Calculated properties

At the r2SCAN+rVV10 level, a RuTa4(231) slab (#87) shows a surface formation energy of 3.3 J/m^2.
According to PBE0, LaCa7F16 (#225) has a computed bandgap energy of 1.6 eV.
According to r²SCAN, Pt3V2 (#71) has an average surface energy of the equilibrium crystal shape of 2.156 J/m^2, a flatness of the equilibrium crystal habit of 1.01, an elongation of the Wulff shape of 1.04, a sphericity of the equilibrium crystal shape of 0.92 and an E_f of a 5 nm nanoparticle of -0.367 eV atom⁻¹.
At the r²SCAN level, Ga3Ag3Mg2 (#47) shows a density of 6.95 g cm⁻³, an E_compound − E_competing phases of 41 meV per atom, an energy of cohesion of 2.65 eV atom⁻¹ and a DOS at EF of 0.29 per eV per atom.
According to r²SCAN, Ru3Ta (#187) has an atomic volume of 15 Å3/atom.
At the r²SCAN level, a Cu2Ti3O(211) slab (#213) shows a surface formation energy of 2.0 J/m^2.
At the r²SCAN level, Sr3Ag4Sn4 (Immm) shows a magnetization M of 0.0 Bohr magnetons per atom.
According to r²SCAN, Hf4N (#12) has a magnetization M of 0.0 Bohr magnetons per atom.
According to r²SCAN, Ga4Mg4Nd3 (#71) has an enthalpy of formation of -0.5 eV atom⁻¹.
At the r²SCAN level, He_i in Ru2Lu2O7 (#227) shows a binding energy of a single interstitial He atom of -1.31 eV, a volume occupied by a single inserted He atom of 2.8 Å^3 and a change in total magnetic moment of the cell on adding one He atom of 0.00 μ_B.
According to r2SCAN+rVV10, a CdTmCsTe3(010) slab (#63) (remark: may be polar) has a surface formation energy of 0.6 J/m^2.
At the r2SCAN+U level, Ruddlesden-Popper Fe2Sr3O6 shows a maximum atomic magnetic moment μ_max of 3.73 μ_B, a spontaneous magnetization of 0.00 T and a ferromagnetic stabilization energy relative to the lowest competing magnetic order of -203 meV per magnetic atom.
According to r²SCAN, AlPdGd (#62) has a shear modulus μ of 33 GPa and an elastic modulus of 89 GPa.
At the HSE06 level, Be2CdSe3 (#43) shows a computed minimum direct band gap of 3.36 eV, a density of 4.99 g cm⁻³ and an E_compound − E_competing phases of 58 meV per atom.
According to r2SCAN+rVV10, Nb3InO9 (#15) has an atomic volume of 17 Å3/atom.
At the HSE06 level, Al2Sr3O6 (#139) shows a computed minimum direct band gap of 3.87 eV. In the lab, Al2Sr3O6 (Pa-3) shows a band gap of 6.3 eV.
According to r2SCAN+rVV10, a TaScN2(20-21) slab (#194) has a surface formation energy of 2.9 J/m^2.
At the r²SCAN level, MgLi2Si (#215) shows an atomic volume of 16 Å3/atom.
At the r²SCAN level, AlCo2Sc2 (#71) shows an atomic volume of 16 Å3/atom.
According to r2SCAN+rVV10, Cd4MgTe5 (#160) has a magnetization M of 0.0 Bohr magnetons per atom.
According to r²SCAN, V4AlSiC2 (P-6m2) has a density of 5.10 g cm⁻³, an E_compound − E_competing phases of 29 meV per atom, an energy of cohesion of 5.85 eV atom⁻¹ and a DOS at EF of 0.45 per eV per atom.
According to r²SCAN, a Tl5Ho3(310) slab (#63) has a surface formation energy of 0.8 J/m^2.
At the r²SCAN level, a GaPdLi2(110) slab (#216) shows a surface formation energy of 1.0 J/m^2.
At the r²SCAN level, an Al2GaPd5(010) slab (#65) shows a surface formation energy of 1.5 J/m^2.
According to r²SCAN, an Al24Ga7ScN32(110) slab (#8) has a surface formation energy of 2.2 J/m^2.
At the r²SCAN level, TiCs2As2O8 (#62) shows an enthalpy of formation of -2.1 eV atom⁻¹.
According to r²SCAN, Pd9Ti2Sb (#123) has a magnetization M of 0.0 Bohr magnetons per atom.
At the r2SCAN+rVV10 level, ZnNiSc (#63) shows a bulk modulus K of 119 GPa.
According to r2SCAN+rVV10, a Bi3TeS6(211) slab (#11) has a surface formation energy of 0.4 J/m^2.
At the r²SCAN level, Ga2CuAgO4 (#187) shows an ε∞ (r2SCAN) of 5.55.
According to r²SCAN, Hf3C2Sb (#194) has a bulk modulus K of 175 GPa.
At the r2SCAN+rVV10 level, Nb shows an atomic volume of 18 Å3/atom. When Nb (Im-3m) is measured, the volume is 17.98 Å³/atom (diffraction).